Calculated properties

We ran SevenNet-l3i5 (machine-learned potential) on IrCS4 [P21/c] and found that its volume is 18.8 Å³/atom. We ran GGA-PBE on B1 ScSe and found that its volume is 20.4 Å³/atom. When it is measured, the volume is 20.09 Å³/atom (diffraction). We ran MACE-MPA-0 (machine-learned potential) on Ti4NbRu5 [P4/m] and found that its volume is 14.8 Å³/atom. When ZrSn3O8 [I-42m] is calculated with GGA-PBE, the volume is 11.9 Å³/atom. We ran GGA-PBE on LiAu [R-3m] and found that its volume is 15.2 Å³/atom. When BiSbRuFeO6 [R3] is calculated with MACE-MPA-0 (machine-learned potential), the volume is 13.0 Å³/atom. We ran PET-MAD-S 1.6 (machine-learned potential) on KSrCl3 [P4/mbm] and found that its volume is 33.2 Å³/atom. When Mg2SSe [R3m] is calculated with GGA-PBE, the volume is 24.9 Å³/atom. When CaCdC2O6 [R-3] is calculated with GGA-PBEsol, the volume is 11.8 Å³/atom. When 1T-TaS2 [P-3m1] is calculated with PBE+D3(BJ), the volume is 18.5 Å³/atom. In the lab, TaS2 (Fmm2) shows a volume of 35.06 Å³/atom (diffraction). When Co3Cu [Pm-3m] is calculated with MACE-MPA-0 (machine-learned potential), the volume is 11.2 Å³/atom. We ran DFT-LDA on L12 Ag3Au and found that its volume is 16.2 Å³/atom. When InGa2AlP3As [Cm] is calculated with GGA-PBE, the volume is 22.8 Å³/atom. When TaVTe4Se4 [P2] is calculated with PET-OMat-S (machine-learned potential), the volume is 25.6 Å³/atom. We ran DFT-LDA on ZrHfO4 [Pmmn] and found that its volume is 10.6 Å³/atom. We ran GGA-PBE on trigonal Te [P3121] and found that its volume is 35.0 Å³/atom. In experiments on it, the volume is 34.00 Å³/atom (diffraction).